r²SCAN run on perovskite YVO3 (Pnma) finished: largest spin moment on one atom = 1.617 μB [measured: ordered moment = 1.6 μB (distorted perovskite, below 71 K, for V, neutron scattering)]
r²SCAN run on BaSr2CrF8 (P-1), (110) surface, 7.1 Å film finished: largest spin moment on one atom = 3.260 μB
N12-SX run on K2NiO2, (110)-cut slab, about 11 Å thick, with cobalt in place of the outermost nickel finished: largest spin moment on one atom = 2.410 μB
PBEsol run on MgMnCr4Se8 (F-43m) finished: largest spin moment on one atom = 4.120 μB
rev-vdW-DF2 run on SnGe14Si (R3m), neutral point defect Vac_Ge (site 9 of 14), supercell size: 48 atoms finished: largest spin moment on one atom = 0.000 μB
r2SCAN+rVV10 run on MgMnBi2S4Br2 (C2/m) (remark: not the ground state) finished: largest spin moment on one atom = 4.473 μB
mBEEF run on Mg5VO6 (C2/m), (010) face, thickness t = 13.4 Å finished: largest spin moment on one atom = 2.666 μB
PBEsol run on Ba2FeBiO6 (Fm-3m), (110) surface, 5.8 Å film (remark: not the ground state) finished: largest spin moment on one atom = 1.982 μB
PBEsol+U run on Ba2UCuO6 (I4/m), point defect S_O (4-fold site), 1 out of 18 finished: largest spin moment on one atom = 0.605 μB
r2SCAN+rVV10 run on H6Cu3ZnO6Cl2 (P-3m1) finished: largest spin moment on one atom = 0.702 μB
r²SCAN run on K2VBr6 (Fm-3m), neutral point defect Va_V, supercell size: 36 atoms finished: largest spin moment on one atom = 0.913 μB
mTASK run on chalcopyrite AgInS2 (I-42d), point defect Mo_Ag, 1 out of 8 finished: largest spin moment on one atom = 0.304 μB